Compound, Symmetry, Case, measured, Theory, Remark, Result
MgIn₂Po₄, I4̄, -, -, HSE06, -, theoretical max. energy gap near EF 0.990 eV; theoretical HOMO-LUMO gap 0.990 eV
AgPb₂ClBr₄, C2/m, -, -, DD-RSH-CAM, -, theoretical max. energy gap near EF 3.733 eV; theoretical HOMO-LUMO gap 3.733 eV
Ti₅Pt₃Ni₂Ge₅ (titanium platinum nickel germanide), C2, "neutral Ti vacancy defect (site 2 of 3), supercell of 30 atoms", -, HSE06, -, theoretical max. energy gap near EF 0.231 eV; theoretical HOMO-LUMO gap 0.190 eV
Mg3Cd4S6Se, Cm, -, -, r2SCAN+rVV10, -, theoretical max. energy gap near EF 2.066 eV; theoretical HOMO-LUMO gap 2.066 eV
CdS (cadmium sulfide), P1, "neutral Cd vacancy defect (site 6 of 6), supercell of 36 atoms", undoped CdS (phase not stated): band gap = 2.4 eV (bulk crystal), TM, -, theoretical max. energy gap near EF 1.147 eV; theoretical HOMO-LUMO gap 0.000 eV
CsFeGaF₆ (cesium iron gallium fluoride), P312, -, -, CAM-B3LYP, doubtful, theoretical max. energy gap near EF 6.830 eV
PbZrO3, Pbam, "Hf substituting for Zr, 1 in 8", -, r2SCAN0+SOC, -, theoretical max. energy gap near EF 4.625 eV; theoretical HOMO-LUMO gap 4.625 eV
Mg₂SnZnO₄ (magnesium tin zinc oxide), Pm, "neutral Sn on the Mg site (site 1 of 2), supercell of 32 atoms", -, PBE0, -, theoretical max. energy gap near EF 2.323 eV; theoretical HOMO-LUMO gap 2.323 eV
In₂Al₆SnSb₇ (indium aluminum tin antimonide), C2, dopants on nearby sites, -, SCAN+rVV10, -, theoretical max. energy gap near EF 0.743 eV; theoretical HOMO-LUMO gap 0.000 eV
RbLaMo₂O₈ (rubidium lanthanum molybdenum oxide), P4/nnc, "Ca substitutional on Rb, site fraction 1/4", -, GGA-PBEsol, -, theoretical max. energy gap near EF 3.181 eV; theoretical HOMO-LUMO gap 0.000 eV
Ga9Al6P3As10Te2, P1, far pair, -, r2SCAN+D4, -, theoretical max. energy gap near EF 1.502 eV; theoretical HOMO-LUMO gap 0.000 eV
ferroelectric LiTaO3, R3c, "As substituting for Li, 1 in 8", undoped LiTaO3 (R3c): band gap = 4.7 eV, HSE06, -, theoretical max. energy gap near EF 2.253 eV; theoretical HOMO-LUMO gap 1.910 eV
LaCrP₂O₈, P3̄, -, -, PBEsol+U, -, theoretical max. energy gap near EF 3.522 eV; theoretical HOMO-LUMO gap 3.522 eV
Ga₄NP₃, Cm, -, -, r²SCAN, -, theoretical max. energy gap near EF 0.895 eV; theoretical HOMO-LUMO gap 0.895 eV
Na2ScAgF6, R3, -, -, r2SCANh, -, theoretical max. energy gap near EF 4.747 eV; theoretical HOMO-LUMO gap 4.747 eV
SnGeSi₁₂, R3m, -, -, HSE06, -, theoretical max. energy gap near EF 0.401 eV; theoretical HOMO-LUMO gap 0.401 eV
BaHfSe3, Cmcm, "neutral H interstitial, 30-atom cell", -, r²SCAN, -, theoretical max. energy gap near EF 0.753 eV; theoretical HOMO-LUMO gap 0.000 eV
cubic lanthanum oxide, -, "W substitutional on La (site 1 of 2), site fraction 1/16", "La2O3 (C-form, Ia-3): optical gap = 5.6 eV (film, onset of strong absorption, UV absorption edge)", DD-r2SCANH, -, theoretical max. energy gap near EF 3.034 eV; theoretical HOMO-LUMO gap 2.325 eV; total magnetic moment per cell 3 μ_B
TaVO₅ (tantalum vanadium oxide), Pnma, -, -, HSE06, -, theoretical max. energy gap near EF 3.647 eV; theoretical HOMO-LUMO gap 3.647 eV
In₄PAs₂Sb, I4̄, "neutral native As interstitial, supercell of 32 atoms", -, HISS, -, theoretical max. energy gap near EF 0.280 eV; theoretical HOMO-LUMO gap 0.280 eV; total magnetic moment per cell 1 μ_B; largest local spin magnetic moment μ_spin 0.307 μ_B
KMnCl₃ (potassium manganese chloride), P1̄, "neutral Cl vacancy defect (site 1 of 3), supercell of 30 atoms", -, HSE06, -, theoretical max. energy gap near EF 3.019 eV; theoretical HOMO-LUMO gap 1.160 eV; total magnetic moment per cell 1 μ_B; largest local spin magnetic moment μ_spin 4.485 μ_B
KH₃O₂, P2₁/c, -, -, HSE06, -, theoretical max. energy gap near EF 6.066 eV; theoretical HOMO-LUMO gap 6.066 eV
LaHfNO₂, I2₁2₁2₁, -, LaHfNO2 (Pnma): band gap = 3.35 eV, PBEsol0, -, theoretical max. energy gap near EF 4.197 eV; theoretical HOMO-LUMO gap 4.197 eV
In₂Al₃Sb₅ (indium aluminum antimonide), Cm, -, -, r2SCANh, -, theoretical max. energy gap near EF 1.442 eV; theoretical HOMO-LUMO gap 1.442 eV